At the PBEsol level, an Al₄Ni₃Pt(110) slab [No. 123] (film 4.1 angstroms in thickness) shows a surface formation energy of 1.73 J m⁻².
According to PBE, a (11-20) film of LuLa (about 11 Å thick, with Sc for the outermost La) has a DOS within ~0.2 eV of E_F of 1.862 states/eV per atom.
According to PBE+D3(BJ), the (110) surface of zinc-blende GaP [F-43m] (15.4 Å film) has an E_vac − E_VBM of 5.33 eV. When it is measured, the ionisation energy is 5.95 eV ((110) face).
According to PBE, LaSrSi₄ [No. 13] (remark: doubtful: it includes the strain energy of another functional's geometry) has a ΔH_mix relative to SrSi₂ (I41/amd) and LaSi₂ (I41/amd) of 1.106 meV/atom.
According to rev-vdW-DF2, an Al₂InP₃(100) slab [No. 36] (film 6.0 angstroms in thickness) has an electron affinity of 4.55 eV.
At the PBEsol level, the (100) surface of alpha-cristobalite GeO2 [P41212] (10.0 Å film) shows a surface formation energy of 0.48 J m⁻².
According to PET-MAD-S 1.6+D3(BJ) (machine-learned potential), a free-standing 2D crystal of skippenite (Bi₂Se₂Te) (layer count 1) has a cleaving energy of 0.34 J m⁻².
At the PBE0@PBE level, NbTaY₂O₈ [No. 5] shows a computed maximum gap around the Fermi energy of 6.365 eV and a computed energy gap between occupied and unoccupied states of 6.365 eV.
According to PBEsol, TiSiC₂ [No. 186] has a computed maximum gap around the Fermi energy of 0.976 eV and a computed energy gap between occupied and unoccupied states of 0.976 eV.
According to r2SCAN, a neutral Sb-on-S antisite (next to 1 Bi and 2 Sb) in a sheet of BiSbS3 (20-atom cell) has a thickness d from the bottommost to the topmost atom of 6.961 Å, an average nearest-neighbor outward relaxation at the defect site of -0.023 Å and a largest host-atom relaxation distance of 0.135 Å.
At the LDA level, Ga2Al2SiO8 [C2/m] shows a m_e* of 0.38 m0.
According to PBEsol, Zr at the Ti position in NbTiO₄ [No. 119] (substituted fraction x = 1/5) has a lattice parameter a of 3.917 Å, a c-axis length of 9.730 Å, an average of the 6 shortest interatomic distances from the doping site of 2.083 Å and a relative change in volume per atom of 2.558 %.
According to PBEsol, C at the N position (site 2 of 2) in beta-germanium nitride [No. 176] (C doping level: 12.5%) (remark: doubtful) has a net magnetic moment of the simulation cell (spin only) of 0.111 μB and a maximum atom-resolved spin moment of 0.058 μB.
According to PET-OMAD-S (machine-learned potential), NbW4 [I4/mmm] has a bulk modulus B of 261 GPa.
According to MACE-MPA-0 (machine-learned potential), the (001) surface of ε-Ag3Sn [Pmmn] (10.5 Å film) has a surface formation energy of 0.55 J m⁻².
At the HSE06 level, SnPtSSe3 [Pm] shows a computed maximum gap around the Fermi energy of 0.658 eV and a computed energy gap between occupied and unoccupied states of 0.658 eV.